vdW-DF2 run on AgCdAlTe3 in Cm, (010) surface, 11.1 Å film finished: E_vac − E_CBM = 4.17 eV
r²SCAN run on CaOBr, 2D sheet finished: E_vac − E_CBM = 4.36 eV
PBEsol+D3(BJ) run on NaPSe₃ in P1̄, #2, (100)-oriented surface, slab thickness = 17.6 Å finished: E_vac − E_CBM = 4.16 eV
vdW-DF3-opt2 run on AlPSe3 in R3, sheet, 2 layers (remark: doubtful) finished: E_vac − E_CBM = 4.17 eV
HSE12 run on Ga₂Ge₂O₇ in C2/m, #12, (010)-oriented surface, slab thickness = 8.5 Å finished: E_vac − E_CBM = 4.28 eV
mBEEF run on Al₃PAs₂ in P6₃mc, #186, (101̄0)-oriented surface, slab thickness = 10.3 Å finished: E_vac − E_CBM = 3.86 eV
r²SCAN run on Al₄CdAs₄Se in R3m, #160, (112̄0)-oriented surface, slab thickness = 6.1 Å finished: E_vac − E_CBM = 4.73 eV
r2SCAN+D3(BJ)-ATM run on Al₄InAsSb₄ in R3m, #160, (112̄0)-oriented surface, slab thickness = 4.3 Å finished: E_vac − E_CBM = 3.63 eV
N12-SX run on ZnMgSSe in P6₃mc, #186, (101̄0)-oriented surface, slab thickness = 10.4 Å finished: E_vac − E_CBM = 3.17 eV
HSE run on SrBa₂S₃ in P3̄m1, #164, (101̄0)-oriented surface, slab thickness = 7.6 Å finished: E_vac − E_CBM = 2.28 eV
HSE run on Ba2H3I in P-3m1, (11-20) surface, 6.7 Å film finished: E_vac − E_CBM = 0.92 eV
GGA-PBEsol run on CuYCaTe₃ in P2₁/m, #11, (010)-oriented surface, slab thickness = 6.3 Å finished: E_vac − E_CBM = 3.90 eV
LDA run on Ge₂AlTaO₆, 2D sheet finished: E_vac − E_CBM = 3.32 eV
r2SCAN+D3(BJ) run on Bi₂Sb₂S₃Te₃ in Pm, #6, 2D sheet, 2 ML finished: E_vac − E_CBM = 4.58 eV
BEEF-vdW run on InAgSeTe in R3m, #160, (112̄0)-oriented surface, slab thickness = 6.7 Å finished: E_vac − E_CBM = 4.93 eV
GGA-PBEsol run on Al₅ScN₆ in P31m, #157, (101̄0)-oriented surface, slab thickness = 9.6 Å finished: E_vac − E_CBM = 3.06 eV
SOGGA run on BiLaCa₂O₆ in R3̄, #148, (112̄0)-oriented surface, slab thickness = 6.0 Å finished: E_vac − E_CBM = 4.02 eV
r2SCAN+SOC run on AuSrP in P2₁3, #198, (001)-oriented surface, slab thickness = 13.1 Å finished: E_vac − E_CBM = 3.49 eV
HSE06@PBE run on θ-Al2O3 in C2/m, (100) surface, 11.5 Å film finished: E_vac − E_CBM = 1.97 eV [measured: Al2O3 (phase not stated): electron affinity = 1.92 eV]
v2-sregTM run on AuAsTe in Pca21, sheet, 2 layers finished: E_vac − E_CBM = 4.18 eV
BEEF-vdW run on Tl₂Ag₂USe₄ in C2/m, #12, (010)-oriented surface, slab thickness = 6.3 Å finished: E_vac − E_CBM = 4.78 eV
GGA-PBEsol run on ordered Sn₀.₈Ge₀.₂Se in I4, #79, (110)-oriented surface, slab thickness = 13.1 Å finished: E_vac − E_CBM = 3.79 eV
EV93 run on ZnSr₂PAs, thin (100)-oriented layer, slab thickness of about 14 Å, surface indexed in the ordered cell finished: E_vac − E_CBM = 2.03 eV
LDA run on α-elemental tin in Fd3̄m, #227, (311)-oriented surface, 9.9 Å thick hydrogen-passivated film finished: E_vac − E_CBM = 4.19 eV
GGA-PBEsol run on MgF2 in Pbcn, (010) surface, 11.1 Å film finished: E_vac − E_CBM = 2.12 eV
r2SCAN+D3(BJ) run on MoZrSe₄ in Cm, #8, 2D sheet, 2 ML (remark: doubtful) finished: E_vac − E_CBM = 5.71 eV
HSE run on copper indium ditelluride (CuInTe₂) in Pmn2₁, #31, (100)-oriented surface, slab thickness = 6.6 Å finished: E_vac − E_CBM = 4.08 eV
HISS run on Cu2O in Pn-3m, (311) surface, 6.4 Å film finished: E_vac − E_CBM = 3.46 eV [measured: Cu2O (cuprite, Pn-3m): electron affinity = 3.2 eV]
r²SCAN run on gallium orthotantalate (GaTaO₄) in Pna2₁, #33, (010)-oriented surface, slab thickness = 4.6 Å finished: E_vac − E_CBM = 4.38 eV
r²SCAN run on In₂TeMoO₈ in Cmmm, #65, (010)-oriented surface, slab thickness = 10.4 Å finished: E_vac − E_CBM = 5.35 eV
GGA-PBEsol run on ordered Sn₀.₂₅Si₀.₂₅Ge₀.₅ in Pmc2₁, #26, (010)-oriented surface, 14.2 Å thick hydrogen-passivated film finished: E_vac − E_CBM = 3.91 eV
GGA-PBEsol run on ZnHgMgS₃ in Imm2, #44, (010)-oriented surface, slab thickness = 8.0 Å finished: E_vac − E_CBM = 4.25 eV